When TaWCSi (P1̄) (ε_biaxial = +1.2%, strain plane (001) in the ordered-cell basis) is calculated with r2SCAN, the electronic density of states near the Fermi level (within about 0.4 eV) is 0.382 states/eV per atom. Experimentally, NbN (hexagonal) has a formation enthalpy of -55.9 kcal/mol (298 K). We ran optB86b-vdW on delta′-NbN (remark: doubtful: it includes the strain energy of another functional's geometry) and found that its formation energy from the elements is -1.37 eV/atom. We ran Stillinger-Weber (force field) on Cd₂HgSSe₂ (Imm2) (remark: without LO-TO splitting) and found that its highest Γ-point phonon frequency is 353 cm⁻¹. Experimentally, Mg0.5Zn0.5O (alloy, P63mc) has a band gap of 4.5 eV (film). We ran HSE06 on a substitutional nitrogen impurity at the oxygen site (next to 3 Mg and 1 Zn) in ordered Mg₀.₅Zn₀.₅O (P3m1) (site fraction 1/18) (remark: doubtful) and found that its calculated largest energy gap near the Fermi level is 2.075 eV. We ran PBEsol on the (112̄0) surface plane of ordered ZnS₀.₅Te₀.₅ (R3m) (film 6.1 angstroms in thickness) and found that its E_vac − E_CBM is 3.80 eV. We ran r2SCAN+rVV10 on a neutral O vacancy in KPd2O3 (R-3m) (24-atom cell, from the pure elements) (remark: doubtful: it includes the strain energy of another functional's geometry) and found that its formation energy is 2.53 eV. We ran PBE on the (110) surface plane of half-Heusler MgCuSn (film 6.6 angstroms in thickness) and found that its average distance from each atom to its closest neighbor is 2.667 Å, its film thickness (nucleus to nucleus) is 4.597 Å and its shortest nearest-neighbor distance is 2.631 Å. When the (010) surface of CoTe2 (Pnnm) (15.5 Å film) is calculated with PET-MAD-S 1.6 (machine-learned potential), the specific surface energy is 0.37 J/m². When the (0001) surface plane of Ni3Sn-type Ti₃In (film 7.1 angstroms in thickness) is calculated with PBEsol, the specific surface energy is 1.96 J/m². We ran rev-vdW-DF2 on AuCd3 (Pm-3m) and found that its electronic density of states near the Fermi level (within about 0.4 eV) is 0.278 states/eV per atom. We ran PBE on the (112̄0) surface plane of hexagonal MoP (film 9.7 angstroms in thickness) and found that its WF is 4.57 eV. We ran LDA on a 2D form of ZrNCl (R3̄m) (2-layer-thick film) and found that its CBM effective mass is 0.59 m_e.